DFT results

We ran GGA-PBEsol on VGa2 (P6422, No. 181) (remark: without LO-TO splitting) and found that its highest optical phonon frequency at Γ is 295 1/cm. We ran GFN1-xTB (tight binding) on SiGe (Imm2) (-1% biaxial strain in the (001) plane) (remark: without LO-TO splitting) and found that its highest optical phonon frequency at Γ is 447 1/cm. When Si0.5Ge0.5 (diamond-type random alloy, Fd-3m) is measured, the highest zone-centre phonon is 490 cm⁻¹ (film, 300 K, Raman scattering). When half-Heusler HfCoBi is calculated with GGA-PBEsol (remark: without LO-TO splitting), the highest optical phonon frequency at Γ is 224 1/cm. We ran MACE-MPA-0 (machine-learned potential) on BaSrHfTaO6 (F-43m, No. 216) (remark: without LO-TO splitting) and found that its highest optical phonon frequency at Γ is 696 1/cm. We ran r²SCAN on TaP (tantalum phosphide) (P-6m2, No. 187) (remark: without LO-TO splitting) and found that its highest optical phonon frequency at Γ is 366 1/cm. As measured, TaP (I41md) has a highest zone-centre phonon of 411 cm⁻¹ (single crystal, Raman at room temperature). When CuAu-I-type GaAs0.5Sb0.5 (ε_biax = +2.4% in the (001) plane, all other strains zero) is calculated with MACE-MPA-0 (machine-learned potential) (remark: without LO-TO splitting), the highest optical phonon frequency at Γ is 212 1/cm. When TiW (Cmme, No. 67) is calculated with GGA-PBE (remark: without LO-TO splitting), the highest optical phonon frequency at Γ is 207 1/cm. When InAuO (Cmme, No. 67) is calculated with MACE-MPA-0 (machine-learned potential) (remark: without LO-TO splitting), the highest optical phonon frequency at Γ is 543 1/cm. We ran GGA-PBEsol on B1 lanthanum arsenide (under 1 GPa pressure) (remark: without LO-TO splitting) and found that its highest optical phonon frequency at Γ is 134 1/cm. We ran PET-OMat-S (machine-learned potential) on MnZn (Pm-3m, No. 221) (remark: without LO-TO splitting) and found that its highest optical phonon frequency at Γ is 225 1/cm. We ran rVV10 on ordered Sn0.125Ge0.875Te (Cm, No. 8) (remark: without LO-TO splitting) and found that its highest optical phonon frequency at Γ is 150 1/cm. When Y2ScBN4 (Cm, No. 8) is calculated with MACE-MPA-0 (machine-learned potential) (remark: without LO-TO splitting), the highest optical phonon frequency at Γ is 1570 1/cm. When Gd2O2Se (gadolinium oxyselenide) (P-3m1, No. 164) (+1.5% uniaxial strain parallel to [0001]) is calculated with SevenNet-l3i5+D3(BJ) (machine-learned potential) (remark: without LO-TO splitting), the highest optical phonon frequency at Γ is 407 1/cm. We ran GGA-PBE on HfO2 (hafnium oxide) (P42/nmc, No. 137) (remark: without LO-TO splitting) and found that its highest optical phonon frequency at Γ is 660 1/cm. When HfO2 (monoclinic, P21/c) is measured, the highest zone-centre phonon is 774 cm⁻¹ (highest Raman-active mode, Raman spectroscopy). When InBSb2 (P-4m2, No. 115) is calculated with PET-OMat-S (machine-learned potential) (remark: without LO-TO splitting), the highest optical phonon frequency at Γ is 468 1/cm. We ran PW91 on ordered Ta0.5Nb0.5Bi (Imm2, No. 44) (remark: without LO-TO splitting) and found that its highest optical phonon frequency at Γ is 203 1/cm. We ran PET-OMat-S (machine-learned potential) on Ti4ZnSnC2 (P-6m2, No. 187) (remark: without LO-TO splitting) and found that its highest optical phonon frequency at Γ is 622 1/cm. When cubic copper nitride is calculated with PBEsol+U (remark: without LO-TO splitting), the highest optical phonon frequency at Γ is 667 1/cm. In the lab, Cu3N (cubic anti-ReO3, Pm-3m) shows a highest zone-centre phonon of 629.1 cm⁻¹ (film, FTIR reflectivity and transmissivity). When Cd4Zn2SeS5 (P3m1, No. 156) is calculated with Stillinger-Weber (force field) (remark: without LO-TO splitting), the highest optical phonon frequency at Γ is 443 1/cm. We ran PET-OMat-S (machine-learned potential) on Cu3PS2Se2 (C2, No. 5) (+4.5% shear deformation between [100] and [010]) (remark: without LO-TO splitting) and found that its highest optical phonon frequency at Γ is 419 1/cm. When ordered NiCuIn0.5Ga0.5 (P-6m2, No. 187) is calculated with MACE-MPA-0 (machine-learned potential) (remark: without LO-TO splitting), the highest optical phonon frequency at Γ is 258 1/cm. When NaBiNb2O6 (Fm-3m, No. 225) is calculated with SevenNet-l3i5 (machine-learned potential) (remark: without LO-TO splitting), the highest optical phonon frequency at Γ is 792 1/cm. When cubic perovskite potassium niobate (-2.25% equibiaxial strain in (110)) is calculated with GGA-PBE (remark: without LO-TO splitting), the highest optical phonon frequency at Γ is 525 1/cm. In the lab, unstrained KNbO3 (cubic, Pm-3m) shows a highest zone-centre phonon of 826 cm⁻¹ (710 K, LO3 mode, IR reflectance). When ordered GaTe0.5Se0.5 (R3m, No. 160) is calculated with PET-OMat-S+D3(BJ) (machine-learned potential) (remark: without LO-TO splitting), the highest optical phonon frequency at Γ is 285 1/cm.